Compound & Space group & Theory & Aggregate shear modulus [GPa] & Orientation-averaged Young's modulus [GPa] & Polycrystalline Poisson's ratio ν & c$_{11}$ [GPa] & c$_{12}$ [GPa] & c$_{13}$ [GPa] & lab value \\
\hline
inverse spinel Fe$_3$O$_4$ & - & PBE & 54.6 & 148 & 0.355 & 232 & 139 & 139 & shear modulus = 55.5 GPa (ultrasonic interferometry in a multi-anvil press), Young's modulus = 230.8 GPa (magnetite), Poisson's ratio = 0.263 (cubic, polycrystal, 293 K, isotropic average from single-crystal data), C11 = 273 GPa (magnetite, single crystal, 298 K), C12 = 106 GPa (magnetite, single crystal, 298 K) \\
BaB$_6$ & Pm$\bar{3}$m, cubic & PBE & 130 & 300 & 0.154 & 383 & 25.3 & 25.3 & Young's modulus = 385.4 GPa (293 K) \\
half-Heusler NbFeSb & - & r2SCANh & 93.5 & 241 & 0.287 & 363 & 101 & 101 & - \\
gadolinium gallium garnet (Gd$_3$Ga$_5$O$_{12}$) & - & PBE+D3 & 78.6 & 202 & 0.288 & 258 & 109 & 109 & shear modulus = 88.3 GPa (garnet, 298 K, Hill average of single-crystal stiffnesses), Young's modulus = 226.2 GPa (garnet, 298 K, Hill average of single-crystal stiffnesses), Poisson's ratio = 0.281 (garnet, single crystal, 298 K, Hill average of single-crystal constants, adiabatic, ultrasonic pulse), C11 = 285.9 GPa (garnet, single crystal, 293 K, sample labelled [110]), C12 = 116 GPa (garnet) \\
zinc blende HgSe & F$\bar{4}$3m, cubic & revPBE+D3 & 10.8 & 30.2 & 0.397 & 55.8 & 45.5 & 45.5 & shear modulus = 14.8 GPa (isotropic average of measured elastic constants), Poisson's ratio = 0.361 (isotropic average of measured elastic constants), C11 = 62.2 GPa (ultrasonic wave velocities), C12 = 44 GPa (300 K) \\
CdSb-type ZnSb & - & vdW-DF3-opt2 & 29.4 & 74.0 & 0.257 & 84.9 & 31.1 & 32.4 & shear modulus = 32.16 GPa (single crystal, 300 K, Hill average of ultrasonic elastic constants), Young's modulus = 80.6 GPa (single crystal, 300 K, Hill average of ultrasonic elastic constants), Poisson's ratio = 0.253 (single crystal, 300 K, Hill average of ultrasonic elastic constants) \\
rock salt NaBr & Fm$\bar{3}$m, cubic & OFR2 & 14.4 & 36.2 & 0.256 & 53.3 & 10.4 & 10.4 & shear modulus = 11 GPa (cubic, 293 K, polycrystal average from single-crystal data), Young's modulus = 29 GPa, Poisson's ratio = 0.27 (single crystal, 300 K, isotropic average of handbook single-crystal elastic constants), C11 = 40.12 GPa (NaCl structure, single crystal, 298 K, adiabatic, ultrasonic), C12 = 9.9 GPa \\
LaFe4Sb12 & Im-3 & vdW-DF3-opt2 & 58.7 & 145 & 0.235 & 199 & 37.3 & 37.3 & shear modulus = 57 GPa (skutterudite, 298 K, 99% dense), Young's modulus = 141 GPa (skutterudite, 298 K, 99% dense), Poisson's ratio = 0.23 (skutterudite, 298 K, 99% dense) \\
tetragonal BaWO$_4$ & - & r2SCAN+rVV10 & 27.1 & 71.7 & 0.323 & 104 & 63.8 & 47.6 & - \\
CePO$_4$ & P2$_1$/c, monoclinic & RPBE & 39.3 & 102 & 0.301 & 203 & 67.2 & 66.9 & shear modulus = 58 GPa (polycrystal), Young's modulus = 150 GPa (polycrystal) \\
perovskite KMgF$_3$ & - & r2SCAN+D4 & 52.3 & 129 & 0.229 & 152 & 42.8 & 42.8 & shear modulus = 48.86 GPa (perovskite, single crystal, 298 K, Hill average of single-crystal constants, ultrasonic pulse), Poisson's ratio = 0.233 (perovskite, single crystal, 293 K, Hill average of single-crystal constants, ultrasonic pulse), C11 = 138.5 GPa (298 K, ultrasonic pulse superposition), C12 = 44.1 GPa (298 K, ultrasonic pulse superposition) \\
rock salt TaC & - & vdW-DF2 & 188 & 463 & 0.229 & 611 & 122 & 122 & shear modulus = 220 GPa (B1, 300 K), Young's modulus = 560 GPa, Poisson's ratio = 0.24 (298 K), C11 = 595 GPa (B1, single crystal, ultrasonics), C12 = 150 GPa (B1, single crystal, neutron data) \\
Si & - & vdW-DF-cx & 61.8 & 152 & 0.227 & 155 & 61.3 & 61.3 & shear modulus = 65.97 GPa (298 K, quasi-isotropic), Young's modulus = 163 GPa, Poisson's ratio = 0.28 (cubic), C11 = 166 GPa (diamond, ultrasonic wave propagation), C12 = 63.9 GPa (diamond cubic, single crystal, 300 K, picosecond acoustics phonon imaging), C13 = 63.9 GPa (single crystal, literature standard; sample axes, axes 1 and 2 not cube axes) \\
chalcopyrite CuInTe$_2$ & - & r2SCAN+D4 & 21.9 & 57.6 & 0.312 & 69.3 & 42.5 & 41.7 & Young's modulus = 64 GPa (chalcopyrite, ultrasound), Poisson's ratio = 0.313 \\
calcite-type CoCO$_3$ & - & optB88-vdW & 55.7 & 146 & 0.309 & 243 & 112 & 80.6 & - \\
delta-AlO(OH) & Pmn2$_1$, orthorhombic & optB86b-vdW & 142 & 333 & 0.170 & 408 & 71.3 & 93.7 & shear modulus = 145.2 GPa (single crystal, Brillouin scattering) \\
CsCl-type CsBr & Pm-3m & PBE & 6.57 & 16.7 & 0.273 & 26.8 & 5.0 & 5.0 & shear modulus = 8.8 GPa (cubic, polycrystal, 293 K), Young's modulus = 22 GPa, Poisson's ratio = 0.27 (isotropic value compiled from measured elastic data), C11 = 30 GPa (300 K), C12 = 8.07 GPa (CsCl type, single crystal, 298 K) \\
K2Ca(CO3)2 & R-3m & AM05 & 21.5 & 54.8 & 0.274 & 108 & 31.0 & 20.7 & - \\
huntite-type GdFe$_3$(BO$_3$)$_4$ & - & vdW-DF-cx & 46.1 & 127 & 0.374 & 300 & 183 & 104 & - \\
matlockite-type SrClF & P4/nmm, tetragonal & r2SCAN & 27.6 & 70.8 & 0.283 & 94.6 & 28.7 & 41.9 & C11 = 93.8 GPa (ultrasonic and Brillouin scattering), C12 = 29.6 GPa (ultrasonic and Brillouin scattering) \\
Au & - & PBE+D3 & 24.8 & 70.7 & 0.428 & 182 & 154 & 154 & shear modulus = 28 GPa (fcc, 293 K), Young's modulus = 79 GPa, Poisson's ratio = 0.423, C11 = 191 GPa (cubic, single crystal, 298 K, adiabatic), C12 = 162.98 GPa (single crystal, 296.5 K) \\
rutile-type MnF$_2$ & - & PBE+U & 27.9 & 74.9 & 0.342 & 91.6 & 70.1 & 63.2 & shear modulus = 31.65 GPa (rutile, 300 K, Hill average of single-crystal constants, pulse ultrasonic), Poisson's ratio = 0.349 (rutile, 293 K, Hill average of single-crystal constants, pulse ultrasonic), C11 = 105 GPa (single crystal, 200 K, ultrasonic velocity), C12 = 82 GPa (single crystal, 200 K, ultrasonic velocity), C13 = 70.9 GPa (295 K, average of earlier room-temperature measurements) \\
rock salt YS & Fm$\bar{3}$m, cubic & r2SCAN+D4 & 49.5 & 128 & 0.292 & 251 & 28.3 & 28.3 & shear modulus = 48.88 GPa (NaCl type, polycrystal), Young's modulus = 125.5 GPa (single crystal, isotropic average of ultrasonic single-crystal elastic constants), Poisson's ratio = 0.284 (NaCl type, polycrystal), C11 = 250 GPa, C12 = 20 GPa \\
Hf$_2$SnC MAX phase & P6$_3$/mmc, hexagonal & AM05 & 95.1 & 236 & 0.240 & 263 & 68.4 & 110 & Young's modulus = 237 GPa (211 MAX phase) \\
rutile TiO$_2$ & P4$_2$/mnm, tetragonal & optB86b-vdW & 109 & 280 & 0.289 & 268 & 193 & 156 & shear modulus = 111 GPa (rutile), Young's modulus = 283 GPa (rutile, ceramic), Poisson's ratio = 0.28 (rutile), C11 = 270 GPa (rutile, single crystal), C12 = 178 GPa (rutile, single crystal, 298 K, adiabatic), C13 = 149 GPa (rutile, single crystal, 293 K) \\
γ-CuI & F-43m & B3LYP & 13.9 & 36.4 & 0.306 & 42.3 & 25.6 & 25.6 & C11 = 45.1 GPa (sphalerite), C12 = 30.7 GPa (sphalerite) \\
Fe$_2$As & P4/nmm, tetragonal & PBE+D3 & 38.2 & 106 & 0.392 & 210 & 110 & 145 & - \\
ZnO & - & PBE+D3 & 39.2 & 107 & 0.369 & 192 & 116 & 101 & shear modulus = 45 GPa (hexagonal, 293 K, polycrystal average from single-crystal data), Young's modulus = 125 GPa (ceramic, approximate, extrapolated to zero porosity, ultrasonic velocity), Poisson's ratio = 0.358 (hexagonal, 293 K, polycrystal average from single-crystal data), C11 = 209.7 GPa (zincite, single crystal, 298 K), C12 = 121.1 GPa (single crystal), C13 = 104 GPa (zincite, single crystal, 298 K) \\
rock salt EuSe & Fm$\bar{3}$m, cubic & HSEsol & 33.1 & 80.7 & 0.218 & 120 & 11.6 & 11.6 & C11 = 116 GPa (cubic, 77 K), C12 = 12 GPa (cubic, 77 K) \\
CoSb3 & Im-3 & vdW-DF2 & 44.3 & 107 & 0.204 & 132 & 24.3 & 24.3 & shear modulus = 60 GPa (skutterudite, 298 K, 99% dense), Young's modulus = 148 GPa (skutterudite, 298 K, 99% dense), Poisson's ratio = 0.2 (skutterudite, 298 K, 99% dense) \\
monoclinic LaPO$_4$ & - & LAK & 51.4 & 134 & 0.306 & 245 & 74.5 & 72.8 & shear modulus = 52 GPa (monazite), Young's modulus = 140 GPa (monazite), Poisson's ratio = 0.28 (monazite) \\
ReB$_4$ & P6$_3$/mmc, hexagonal & LDA & 242 & 586 & 0.209 & 612 & 141 & 133 & - \\